When monoclinic LaRuIn (C2/m, No. 12) is calculated with r2SCAN, the cell volume per atom is 23.9 Å³ per atom.

When tetragonal ZrTi2Ga2 (P4/mbm, No. 127) is calculated with r2SCAN, the cell volume per atom is 17.5 Å³ per atom.

When tetragonal La2Ni4Ge3As (P4mm, No. 99) is calculated with r2SCAN, the cell volume per atom is 17.3 Å³ per atom.

When monoclinic C4H14Br4N2Sn (P21/c, No. 14) is calculated with r2SCAN+rVV10, the cell volume per atom is 12.5 Å³ per atom. In experiments on it, the volume is 13.13 Å³/atom (298 K, diffraction).

When orthorhombic Sc5Al2Bi2 (Cmce, No. 64) is calculated with r2SCAN, the cell volume per atom is 23.6 Å³ per atom.

When cubic LaMnGa3 (Pm-3m, No. 221) is calculated with r2SCAN, the cell volume per atom is 20.4 Å³ per atom.

We ran r2SCAN+rVV10 on monoclinic Sr3MgI6Br2 (C2/m, No. 12) and found that its cell volume per atom is 40.8 Å³ per atom.

When hexagonal Nb2V3Ir (P63/mmc, No. 194) is calculated with r2SCAN, the cell volume per atom is 15.2 Å³ per atom.

We ran r2SCAN+U on GdCrVO6 (Cc) and found that its cell volume per atom is 11.7 Å³ per atom.

When Y2Au2Al3 (C2/m) is calculated with r2SCAN, the cell volume per atom is 20.1 Å³ per atom.

When C10H7NS (P-1) is calculated with r2SCAN+rVV10, the cell volume per atom is 10.7 Å³ per atom. In the lab, C10H7NS (P-1) shows a volume of 11.19 Å³/atom (100 K, diffraction).

When triclinic TlCeGeS4 (P-1, No. 2) is calculated with r2SCAN+rVV10, the cell volume per atom is 25.7 Å³ per atom.

When cubic Cs3SbS3 (P213, No. 198) is calculated with r2SCAN+rVV10, the cell volume per atom is 38.1 Å³ per atom.

When orthorhombic VWB2 (Amm2, No. 38) is calculated with r2SCAN, the cell volume per atom is 9.7 Å³ per atom.

We ran r2SCAN+rVV10 on monoclinic C6H15N3O7 (C2/c, No. 15) and found that its cell volume per atom is 8.0 Å³ per atom. When it is measured, the volume is 8.52 Å³/atom (293 K, diffraction).

We ran r2SCAN+U on EuVSi2O7 (C2) and found that its cell volume per atom is 11.7 Å³ per atom.

We ran r2SCAN on monoclinic Ag3ZnGaAl (P21/m, No. 11) and found that its cell volume per atom is 16.3 Å³ per atom.

We ran r2SCAN on rhombohedral Sc4IrCu3 (R-3m, No. 166) and found that its cell volume per atom is 16.9 Å³ per atom.

We ran r2SCAN on tetragonal Nb2Co2InSb (I-42d, No. 122) and found that its cell volume per atom is 17.3 Å³ per atom.

When tetragonal TiFe4Al3 (P4/mmm, No. 123) is calculated with r2SCAN, the cell volume per atom is 12.3 Å³ per atom.

We ran r2SCAN+rVV10 on K2ZnI4 (P21) and found that its cell volume per atom is 39.8 Å³ per atom.

We ran r2SCAN+rVV10 on RbInSnBr6 (P312) and found that its cell volume per atom is 37.3 Å³ per atom.

We ran r2SCAN on YIn2F4 (I4/mmm) and found that its cell volume per atom is 24.2 Å³ per atom.

We ran r2SCAN+rVV10 on monoclinic Li2CeNdSe4 (P2/m, No. 10) and found that its cell volume per atom is 24.8 Å³ per atom.